When ordered Ge0.25Si0.75O2 [#65] (biaxially strained by +2.4% in the (001) plane, cell otherwise fixed) is calculated with GLLB-SC, the hole mass (harmonic mean over directions) is 1.763 m_e.

When PdFeAs2Se2 [#4] (at a pressure of 5 GPa) is calculated with LDA, the volume is 16.2 Å³/atom.

We ran PBE on TaHf [#164] and found that its volume is 20.4 Å³/atom.

We ran PBEsol on CsCl-type PdMg [#221] and found that its volume is 15.5 Å³/atom. When it is measured, the volume is 15.78 Å³/atom (diffraction).

When wurtzite cadmium selenide (at a pressure of 2 GPa) is calculated with LDA, the volume is 26.4 Å³/atom. As measured, CdSe (P63mc) at ambient pressure has a volume of 28.05 Å³/atom (diffraction).

We ran r²SCAN on RuPbO4 [#65] and found that its net moment is 0.00 μB/atom.

We ran PBE on PZT 50/50 [#38] (biaxially strained by -2.25% in the (001) plane, cell otherwise fixed) (remark: doubtful) and found that its hole mass (harmonic mean over directions) is 0.546 m_e.

We ran PBEsol on BiSbTe4 [#12] and found that its lattice constant a is 6.947 Å, its lattice constant b is 4.546 Å, its lattice constant c is 11.94 Å, its density is 7.407 g/cm³, its mean distance to the nearest neighbour is 3.078 Å and its β of the conventional cell is 90.48 °.

When GaIn5Sb6 [#156] is calculated with LDA, the energy of formation is -0.07 eV/atom.

When Al2NP [P-6m2] is calculated with PBE+D3(BJ), the hole mass (harmonic mean over directions) is 1.187 m_e.

When YLuSi2O7 [#15] is calculated with PBEsol, the hole mass (harmonic mean over directions) is 2.582 m_e.

When ZrHf2Se6 [#162] is calculated with PBE+D3(BJ), the volume is 24.3 Å³/atom.

We ran r²SCAN on Ba2NiWSe6 [Fm-3m] (remark: doubtful: it includes the strain energy of another functional's geometry) and found that its energy of formation is -0.94 eV/atom.

When Zn2PtPd [#123] is calculated with PBE, the energy of formation is -0.54 eV/atom.

We ran MACE-MPA-0 (machine-learned potential) on rutile TiO2 [P42/mnm] and found that its elastic constant C44 is 109.0 GPa, its Poisson's ratio (Hill average) is 0.278, its longitudinal speed of sound in a polycrystal is 9.019 km/s, its transverse speed of sound in a polycrystal is 5.003 km/s and its elastic Debye temperature is 753.4 K. When TiO2 (P42/mnm) is measured, the C44 is 125 GPa (rutile, single crystal, 293 K), the Poisson's ratio is 0.278 (rutile), the longitudinal speed of sound is 9.262 km/s (rutile, single crystal, 298 K, Hill average from single-crystal constants, ultrasonic pulse), the transverse speed of sound is 5.076 km/s (rutile, single crystal, 298 K, Hill average from single-crystal constants, Brillouin scattering) and the Debye temperature is 781 K (from elastic constants, from Voigt-Reuss-Hill speeds of measured elastic constants).

We ran PBEsol on Nb2ZrN3 [#164] (at a pressure of 6 GPa) and found that its density of states within about 0.2 eV of the Fermi level is 0.394 states/eV per atom.

When ordered Mg0.75Zn0.25O [#123] is calculated with PBEsol, the volume is 9.4 Å³/atom.

When ordered Al0.5Ga0.5P [#115] is calculated with PBE, the lowest optical phonon at the zone centre (negative if imaginary) is 122.8 cm⁻¹ and the mean electronic relative permittivity is 9.344.

When Cu5FBr4 [#139] (at a pressure of 3 GPa) is calculated with WC, the density of states within about 0.2 eV of the Fermi level is 0.051 states/eV per atom.

When cubic BAs [F-43m] is calculated with LAK, the volume is 14.1 Å³/atom. In the lab, it shows a volume of 13.63 Å³/atom (diffraction).

We ran PBE on ordered Hf0.25Ti0.75Si [#6] (biaxially strained by +2.4% in the (001) plane, cell otherwise fixed) (remark: doubtful) and found that its energy relative to the unstrained cell is 18.25 meV/atom.

When YAgCs2Br6 [#123] (P4/mmm ordered phase, 33% dissimilar pairs) is calculated with PBEsol+SOC (remark: doubtful: it includes the strain energy of another functional's geometry), the energy relative to the Fm-3m order is 45.62 meV/atom.

We ran PBE on TaTi2KO6 [#99] (at a pressure of 5 GPa) (remark: not the ground state) and found that its volume is 12.3 Å³/atom.

When AgAuPd2 [#225] is calculated with LDA, the lowest optical phonon at the zone centre (negative if imaginary) is 130.9 cm⁻¹.